- AuReN2 [P63/mmc]: r²SCAN volume 11.7 Å³/atom
- L12 CuAu₃: r²SCAN volume 16.1 Å³/atom; vs lab value: volume 17.07 Å³/atom (diffraction)
- FrGaSiO4 [Pna21]: r2SCANh volume 17.2 Å³/atom
- Hf₆BiTe [P4/mmm]: r²SCAN volume 22.1 Å³/atom
- Hf₄NbC₄N [Cm]: r²SCAN volume 12.1 Å³/atom
- Tm₃Ni₆Zn₂ [Im-3m]: r²SCAN volume 15.2 Å³/atom
- Ga₂O₃ [P6₁]: r²SCAN volume 13.4 Å³/atom; vs lab value: Ga2O3 (C2/m): volume 10.44 Å³/atom (273 K, diffraction)
- Be₃Ge₂SiAs₆ [Pna2₁]: r2SCAN+rVV10 volume 19.3 Å³/atom
- CaCdGe₂N₄ [I-4]: r2SCAN+rVV10 volume 13.1 Å³/atom
- In₃SnTe₃I₂ [P3m1]: r2SCAN+rVV10 volume 37.4 Å³/atom
- LiNb₈O₁₀ [Pmmm]: r²SCAN volume 11.8 Å³/atom
- Ba₂HfO₄ [I4/mmm]: r2SCAN+U volume 16.7 Å³/atom